Calculated properties

| crystal | symmetry | system | method | result | lab value |
|---|---|---|---|---|---|
| USb₂ | P4/nmm, #129 | - | PBEsol+SOC | density of states within about 0.4 eV of the Fermi energy 1.643 states/eV per atom; maximum spin magnetic moment on a single atom 1.417 μ_B; largest orbital moment magnitude on any atom 2.473 μ_B | ordered moment = 1.9 μB (single crystal, for U, elastic neutron scattering) |
| PtPdSi2 | Pmc21 | Ge substituting for Si (next to 2 Pd, 4 Pt and 2 Si), 12.5% Ge | DFT (PBEsol) | density of states within about 0.4 eV of the Fermi energy 0.262 states/eV per atom | - |
| InB₅P₃As₃ | Cm, #8 | Si_As center (next to 3 B and 1 In), 1/9 substitution | hybrid DFT (HSE06) | density of states within about 0.4 eV of the Fermi energy 0.027 states/eV per atom | - |
| Ga₃B₅N₇As | R3m, #160 | - | DFT (r2SCAN) | density of states within about 0.4 eV of the Fermi energy 0.059 states/eV per atom | - |
| Ta2NbW3 | C2/m | - | r²SCAN+SOC | density of states within about 0.4 eV of the Fermi energy 0.730 states/eV per atom | - |
| Sn₃Si₄C₃ | P1, #1 | - | HSE12s | density of states within about 0.4 eV of the Fermi energy 0.159 states/eV per atom | - |
| La₄Si₃ | I-43d, #220 | Vac_La⁰ center, supercell of 28 atoms | hybrid DFT (HSE06) | density of states within about 0.4 eV of the Fermi energy 0.530 states/eV per atom | - |
| YFeCo3B | P6/mmm | C substituting for B, 1 in 6 | hybrid DFT (HSE06) | density of states within about 0.4 eV of the Fermi energy 0.259 states/eV per atom; DOS spin polarization near E_F -7.62 %; total magnetic moment per cell 37.36 μ_B; maximum spin magnetic moment on a single atom 3.076 μ_B | - |
| Fe₄Co₂SnSi | P-4m2, #115 | Cu_Fe center (13-fold site), 1/16 substitution | DFT (PBEsol) | density of states within about 0.4 eV of the Fermi energy 0.743 states/eV per atom; DOS spin polarization near E_F -21.44 %; total magnetic moment per cell 39.65 μ_B; maximum spin magnetic moment on a single atom 2.768 μ_B | - |
| IrAl3 | P63/mmc | Co substituting for Al (11-fold site), 16.7% Co | DFT (LDA) | density of states within about 0.4 eV of the Fermi energy 0.521 states/eV per atom | - |
| CaFePC | P4/nmm | - | DFT (PBEsol) | density of states within about 0.4 eV of the Fermi energy 0.743 states/eV per atom; DOS spin polarization near E_F -44.09 %; maximum spin magnetic moment on a single atom 0.827 μ_B | - |
| AgGa2Al5 | C2/m | Pt substituting for Ag, 1 in 4 | HSE12s | density of states within about 0.4 eV of the Fermi energy 0.305 states/eV per atom | - |
| Hf₂NbSb | P4/mmm, #123 | - | DFT (PBEsol) | density of states within about 0.4 eV of the Fermi energy 0.668 states/eV per atom | - |
| NbPtGe | Pnma, #62 | - | TM | density of states within about 0.4 eV of the Fermi energy 0.591 states/eV per atom | - |
| V12NiSi3 | Pmmm | neutral Si-on-V antisite (site 1 of 5), 32-atom cell | DFT (r2SCAN) | density of states within about 0.4 eV of the Fermi energy 0.986 states/eV per atom | - |
| MnCo₇ | Fm-3m, #225 | Vac_Co⁰ center (next to 12 Co), supercell of 32 atoms | DFT (PBEsol) | density of states within about 0.4 eV of the Fermi energy 1.451 states/eV per atom; DOS spin polarization near E_F -19.81 %; total magnetic moment per cell 47.12 μ_B; maximum spin magnetic moment on a single atom 2.152 μ_B | - |